## Cd₆SSe₅ in R3, no. 146, neutral Cd vacancy defect (site 4 of 4), cell size N_atoms = 24
PBEsol results
remark: doubtful: the moment doesn't fit the electron count, so bands are partly filled on this k-mesh
calculated maximum gap around the Fermi energy: 0.664 eV
calculated HOMO-LUMO gap: 0.000 eV

## PtCo₆Mn in P4/mmm, no. 123, Zn substituting for Co (next to 8 Co and 4 Mn), 8.33% Zn doping
PBEsol results
unit-cell parameter a: 3.571 Å
c: 7.106 Å
average distance from the dopant site to its 12 nearest neighbors: 2.529 Å
change in average atomic volume: 3.581 %

## MgCaO₄ in P2₁/c, no. 14
SevenNet-0 (machine-learned potential) results
ΔH_f: -1.8 eV atom⁻¹

## BiScLi₂S₄ in C2/m, no. 12
vdW-DF results
V/N: 21 A^3/atom

## ZnMg₄O₅ in Immm, no. 71, (010) facet, 4.2 Å thin film
LDA results
electron affinity: 2.7 eV

## PtPdRb₄C₄ in C2/m, no. 12, (010) facet, 8.0 Å thin film
r2SCAN results
remark: doubtful: it includes the strain energy of another functional's geometry
E_surf: 0.4 J m-2

## Hg₄TeSe₃ in P4̄3m, no. 215
r2SCAN+D3(BJ)-ATM results
bulk modulus B_0: 49 GPa

## RuCaN₂ in R3m, no. 160, neutral Ca vacancy defect, 28-atom supercell, elemental reference states
PET-MAD-S 1.6 (machine-learned potential) results
defect formation enthalpy ΔH_f: 2.6 eV

## B2 ruthenium aluminide in Pm3̄m, no. 221, Ge substituting for Al, 1 out of 16
PBEsol results
substitution energy E_sub: 0.3 eV

## Ga4AlPAs4 in Cm, neutral P-on-As antisite (site 1 of 4), 30-atom cell, from the pure elements
PBEsol+D3(BJ) results
remark: doubtful: it includes the strain energy of another functional's geometry
defect formation enthalpy ΔH_f: -0.2 eV

## WSi₂C₃ in P3m1, no. 156, B substituting for C (site 4 of 6), 1 out of 24
PBE results
substitution energy E_sub: 1.4 eV

## B19 PtTi, neutral Ti-on-Pt antisite defect, cell size N_atoms = 32
r2SCAN+SOC results
density of states within about 0.4 eV of the Fermi energy: 0.862 states/eV per atom

## Ge₃Sn₃N₈ in C2, no. 5
PET-MAD-S 1.6 (machine-learned potential) results
transverse wave speed c_T in a polycrystalline solid: 3.335 km s⁻¹
Debye temperature (elastic): 470.2 K

## GaAlN2 in P3m1, neutral O interstitial, 48-atom cell, from the pure elements
PBE results
defect formation enthalpy ΔH_f: 1.4 eV

## SnGe₃S₄ in Pm, no. 6, neutral Sn-on-Ge antisite defect (site 3 of 3), cell size N_atoms = 32
HSE06@PBE results
calculated maximum gap around the Fermi energy: 1.305 eV
calculated HOMO-LUMO gap: 1.305 eV
experiment: Ge0.75Sn0.25S (Pnma): band gap 1.4 eV (nanostructure, diffuse reflectance)

## low quartz (silica), (0001) facet, 9.1 Å thin film
SevenNet-l3i5 (machine-learned potential) results
E_surf: 2.2 J m-2
experiment: SiO2 (quartz, P3121): mean surface energy 0.78 J/m² (powder)

## In5GaBAlP8 in Pm
PET-OMAD-S (machine-learned potential) results
bulk modulus B_0: 73 GPa

## cuprite-type silver oxide, (111) facet, 5.6 Å thin film
PBE results
calculated E_gap: 0.7 eV
experiment: Ag2O (Pn-3m): band gap 1.46 eV (p-type)

## Pb₂W in P6₂22, no. 180, (0001) facet, 7.6 Å thin film
PBEsol results
workfunction: 4.3 eV

## Mg₅Se₂Te₃ in C2/m, no. 12, Hg substituting for Mg (site 3 of 3), 1 out of 15
LDA results
substitution energy E_sub: 2.3 eV

## Ga₆P₂As₃Sb in P3m1, no. 156
PBEsol0 results
remark: doubtful
calculated maximum gap around the Fermi energy: 0.710 eV
calculated HOMO-LUMO gap: 0.710 eV

## B2 RhSc, (110) facet, 11.3 Å thin film
PBEsol results
E_surf: 1.8 J m-2

## wurtzite boron nitride, (112̄0) facet, 7.6 Å thin film
HSE06@PBE results
electron affinity: 2.1 eV
experiment: BN (cubic, F-43m): electron affinity -0.3 eV

## galena (lead sulfide), P substituting for S, 1 out of 16
r2SCAN results
substitution energy E_sub: 1.8 eV

## 3R-molybdenum diselenide
TPSS results
calculated E_gap: 0.7 eV
experiment: MoSe2 (3-layer polytype, R3m): optical gap 1.51 eV (nanostructure, 2 layers, photoluminescence)

## TiBrCl in P4/nmm, no. 129
rSCAN results
maximum site-projected spin moment: 1.450 Bohr magnetons

## ZnHg₂Te₃ in C2, no. 5, neutral Hg vacancy defect, -2% biaxial epitaxial strain on (100) (ordered-phase indexing), 24-atom simulation cell, elemental phases as reference
PBE results
remark: doubtful: it includes the strain energy of another functional's geometry
defect formation enthalpy ΔH_f: 0.8 eV

## monoclinic arsenic telluride, (100) facet, 7.0 Å thin film
BLYP results
remark: doubtful: it includes the strain energy of another functional's geometry
E_surf: 0.0 J m-2

## rock-salt zinc oxide
r2SCAN results
calculated maximum gap around the Fermi energy: 1.510 eV
calculated HOMO-LUMO gap: 1.510 eV
experiment: ZnO (hexagonal): band gap 3.44 eV (direct, at low temperature)

## TiZrS₄ in P3̄m1, no. 164, neutral Ti vacancy defect, 24-atom supercell, elemental reference states
PBE+D3(BJ) results
defect formation enthalpy ΔH_f: 7.6 eV

## NbHfC₂ in P6̄m2, no. 187
SevenNet-l3i5 (machine-learned potential) results
lowest zone-center optical phonon frequency (negative if imaginary): 170.4 cm-1

## silicon carbide (SiC) in R3̄m, no. 166, (112̄0) facet, 7.7 Å thin film
LDA results
average nearest-neighbor distance ⟨d_NN⟩: 1.669 Å
film thickness t from the outermost nuclear positions: 6.261 Å
minimum distance between any two atoms: 1.352 Å